First-principles data

With DFT-PBE, we obtain for CrTiN2 in #123 (uniaxial [001] strain of -1%) a total magnetic moment per atom of 0.62 Bohr magnetons per atom.

Calculations on α-SnCN2H5I3 in #38 with DFT-r2SCAN yield a lattice parameter a of 6.460 Å, a cell parameter along the b axis of 9.036 Å, a unit-cell parameter c of 8.925 Å, a crystallographic density Dx of 3.471 g/cc, an avg. NN distance rNN of 1.689 Å and a shortest Sn nearest-neighbour distance of 2.966 Å. Measurements on SnCN2H5I3 (Amm2) find a = 6.329, b = 8.955, c = 8.946 Å (340 K, diffraction, on the paper's own axes).

Calculations on SnFe3Mn4O12 in Im-3 with PBE+U yield a total magnetic moment per atom of 0.00 Bohr magnetons per atom.

Calculations on HfZrSnS6 in P3m1 (+2% biaxial strain in the (0001) plane) with DFT (LDA) yield a hole effective mass (harmonic mean over directions) of 0.580 m_e.

With SevenNet-l3i5 (machine-learned potential), we obtain for BaPd2PAs in #99 (remark: without LO-TO splitting) a highest phonon wavenumber at q = 0 (without LO–TO splitting) of 244 cm-1.

With DFT-PBEsol, we obtain for InCuO in #13 a shortest Cu nearest-neighbour distance of 1.805 Å and a maximum first-shell Cu–neighbour separation r_max of 1.805 Å.

Calculations on HfZr2TiN4 in #25 (uniaxial [100] strain of -1%) with DFT-PBE yield a maximum first-shell Ti–neighbour separation r_max of 2.217 Å and a mean transverse normal strain of 0.217 %.

Calculations on Ga2Al5 in C2/m with PET-OMAD-S (machine-learned potential) (remark: without LO-TO splitting) yield a highest phonon wavenumber at q = 0 (without LO–TO splitting) of 301 cm-1.